Computed values

Ba3SrTa2O9 (space group P-3m1, no. 164), -3% biaxial strain in the (0001) plane; DFT-LDA; volume per atom: 14.7 Å³/atom [observed: unstrained Ba3SrTa2O9 (P63/mmc): volume 16.34 Å³/atom (diffraction)]
GaBAsSb (space group R3m, no. 160), at 1 GPa; PET-OMat-S (machine-learned potential); volume per atom: 20.2 Å³/atom
H2YGaO4 (space group Pm, no. 6); PET-MAD-S 1.6 (machine-learned potential); volume per atom: 9.6 Å³/atom
GeSi4 (space group R3m, no. 160); PET-OMat-S (machine-learned potential); volume per atom: 21.0 Å³/atom
V8Mn2O15F5 (space group Amm2, no. 38); PBE+U; volume per atom: 11.1 Å³/atom
SnGe2O6 (space group C2/c, no. 15); r2SCAN meta-GGA; volume per atom: 13.3 Å³/atom
Tl2CdGeTe4 (space group I-42m, no. 121), +2% uniaxial strain along [001]; r2SCAN meta-GGA; volume per atom: 32.9 Å³/atom [observed: unstrained Tl2CdGeTe4 (I-42m): volume 31.08 Å³/atom (175 K, diffraction)]
19H-SiC (space group P3m1); PET-OMat-S (machine-learned potential); volume per atom: 10.5 Å³/atom [observed: volume 10.34 Å³/atom (diffraction)]
cubic BaTiO3, -2% biaxial strain in the (111) plane; rigid-ion Morse (force field); volume per atom: 12.4 Å³/atom [observed: unstrained BaTiO3 (Pm-3m): volume 12.89 Å³/atom (diffraction)]
epsilon-Ti2N (space group P42/mnm, no. 136), -1.5% uniaxial strain along [100]; DFT (PBE); volume per atom: 12.3 Å³/atom [observed: unstrained Ti2N (P42/mnm): volume 12.37 Å³/atom (diffraction)]
TaNb2P3 (space group Cm, no. 8), -1.5% uniaxial strain along [010]; DFT (PBEsol); volume per atom: 15.4 Å³/atom
SnSi5C3Ge3 (space group P3m1), +1% uniaxial strain along [0001]; PET-MAD-S 1.6 (machine-learned potential); volume per atom: 16.4 Å³/atom